## Lu2Zn17 (R-3m)
DFT-PBEsol results
mean density of states in a window of roughly ±0.4 eV centred on E_F: 0.226 states/eV per atom

## FePt2Cu (Pmmm), under uniaxial strain of +2% in the [010] direction, other dimensions fixed
DFT-PBE results
mean density of states in a window of roughly ±0.4 eV centred on E_F: 0.683 states/eV per atom
maximum atom-resolved spin moment: 3.201 μB

## Cu2OSe (P3m1)
DFT-PBEsol results
mean density of states in a window of roughly ±0.4 eV centred on E_F: 0.456 states/eV per atom

## Mg3PdNi8 (P-4m2)
DFT-PBEsol results
mean density of states in a window of roughly ±0.4 eV centred on E_F: 0.981 states/eV per atom

## antiperovskite Mn3ZnC (Pm-3m), FM ordering
DFT-PBE results
mean density of states in a window of roughly ±0.4 eV centred on E_F: 0.761 states/eV per atom
spin polarization around the Fermi energy: -33.05 %
maximum atom-resolved spin moment: 2.336 μB
expt.: Mn3ZnC (Pm-3m): ordered moment 1.3 μB (powder, for Mn, 295 K, neutron diffraction)

## CoGa3 (P42/mnm), -1.5% uniaxial strain along [001], other dimensions held
DFT-PBE results
remark: doubtful: the average over energy may be far from the value at the Fermi level itself, and can even change the other way
mean density of states in a window of roughly ±0.4 eV centred on E_F: 0.369 states/eV per atom

## Se3O4 (Pmmm)
optB88-vdW results
mean density of states in a window of roughly ±0.4 eV centred on E_F: 0.171 states/eV per atom

## InB7P8 (Pmm2)
DFT (LDA) results
mean density of states in a window of roughly ±0.4 eV centred on E_F: 0.092 states/eV per atom

## TiV2NbO8 (Immm)
DFT-PBEsol results
mean density of states in a window of roughly ±0.4 eV centred on E_F: 0.469 states/eV per atom
spin polarization around the Fermi energy: 85.85 %
maximum atom-resolved spin moment: 1.028 μB

## CoNi4Si10 (C2/m)
DFT-PBE results
mean density of states in a window of roughly ±0.4 eV centred on E_F: 0.238 states/eV per atom

## Mo3SnTe8 (Pmm2)
SCAN results
mean density of states in a window of roughly ±0.4 eV centred on E_F: 0.359 states/eV per atom

## PbGe2WO8 (Cmm2)
DFT (LDA) results
mean density of states in a window of roughly ±0.4 eV centred on E_F: 0.221 states/eV per atom